Simulation summary

We ran HSE06 hybrid DFT on a neutral vacancy on the Ag sublattice (V(Ag)) (site 2 of 2) in silver manganese aluminum sulfide Ag₂MnAlS₄ in I4̄, No. 82 (32-site supercell) (remark: doubtful: the average over energy may be far from the value at the Fermi level itself, and can even change the other way) and found that its density of states within about 0.4 eV of the Fermi level is 0.299 states/eV per atom. When a (010)-oriented surface of plutonium cobalt carbide PuCoC₂ in Amm2, No. 38 (11.2 Å thin film) is calculated with DFT (PBEsol) (remark: doubtful), the mean distance to the nearest neighbour is 1.805 Å, the distance between the film's outermost nuclei is 10.17 Å and the shortest distance between two atoms is 1.354 Å. When a sheet of ZrTiTe4 in C2/m (1 layer) is calculated with SevenNet-l3i5 (machine-learned potential) (remark: doubtful: it includes the strain energy of another functional's geometry), the formation energy is -0.80 eV/atom. We ran EAM (force field) on Fe4Co3Ni9 in R-3m and found that its bulk modulus is 160 GPa. We ran r2SCAN meta-GGA on the barium copper oxide Ba₃Cu₂O₅ in Immm, No. 71 and found that its lattice constant a is 3.809 Å, its lattice constant b is 4.066 Å, its lattice constant c is 20.96 Å, its density is 6.334 g/cm³, its mean distance to the nearest neighbour is 2.183 Å and its shortest distance between two atoms is 1.926 Å. We ran GW (G0W0 from r2SCAN) on neutral S on the Pt site (S(Pt)) in platinum disulfide in Fd3̄m, No. 227 (24-site supercell) and found that its theoretical widest gap near the Fermi level is 1.001 eV and its theoretical gap between filled and empty levels is 1.001 eV. Experimentally, undoped PtS2 (P-3m1) has a band gap of 0.7 eV (powder, quoted from Hulliger). When a neutral vacancy on the Ca sublattice (V(Ca)) (site 3 of 3) in Ca-Mg-Y compound Ca₅Mg₄Y in P4/mmm, No. 123 (40-atom supercell, referenced to the pure elements) is calculated with SevenNet-l3i5 (machine-learned potential), the formation energy is 0.98 eV. We ran DFT-LDA on the (110) surface of Zr8Sn in I4/mmm (20.4 Å film) and found that its work function is 4.35 eV. We ran rev-vdW-DF2 on a sheet of AsSeCl in P3m1, No. 156 (1 layer thick) and found that its cleavage energy is 0.32 J/m2. We ran HSE06 hybrid DFT on the Sc-Zr-Ni-Ga compound ScZrNi₄Ga₂ in Amm2, No. 38 and found that its volume is 14.4 Å³/atom. We ran r2SCAN meta-GGA on a (112̄0)-oriented surface of nickel bismuth telluride NiBiTe in P3m1, No. 156 (4.0 Å thin film) and found that its work function is 4.67 eV. When a neutral vacancy on the Si sublattice (V(Si)) in scandium zinc silicide Sc₂Zn₃Si in Fmmm, No. 69 (36-atom supercell, referenced to the pure elements) is calculated with DFT (PBEsol), the formation energy is 2.43 eV. We ran HSE06 hybrid DFT on FeCuCl₃Br in P1, No. 1 and found that its theoretical widest gap near the Fermi level is 2.077 eV, its theoretical gap between filled and empty levels is 2.077 eV and its largest spin moment on one atom is 3.963 μB. We ran r2SCAN+rVV10 on Pb substituting for Co in AuCoS2 in P63/mmc (1 in 8) and found that its substitution energy is 3.05 eV. We ran DFT (PBEsol) on the neutral Ga self-interstitial (Gaᵢ) in Y-Pd-Ga compound YPd₅Ga in P4/mmm, No. 123 (28-site supercell) and found that its density of states within about 0.4 eV of the Fermi level is 0.240 states/eV per atom. We ran DFT (PBEsol) on neutral Al on the Ge site (Al(Ge)) in strontium gold aluminum germanide Sr₂Au₄Al₃Ge in P4̄m2, No. 115 (40-atom supercell, referenced to the pure elements) and found that its formation energy is -0.49 eV.